Simulation summary

At the rVV10 level, Nb2AlC MAX phase shows a longitudinal sound velocity of 7.17 km/s, a transverse elastic wave velocity of 4.22 km/s and a TD of 565 K. In the lab, it shows a longitudinal speed of sound of 7.125 km/s (polycrystal, ultrasonic speeds of sound), a transverse speed of sound of 4.306 km/s (polycrystal, ultrasonic speeds of sound) and a Debye temperature of 577 K (polycrystal, from elastic constants, ultrasonic speeds of sound).

According to rev-vdW-DF2, ytterbium hexaboride (space group Pm-3m) has a longitudinal sound velocity of 6.83 km/s, a transverse elastic wave velocity of 3.78 km/s and a TD of 529 K. As measured, it has a Debye temperature of 265 K.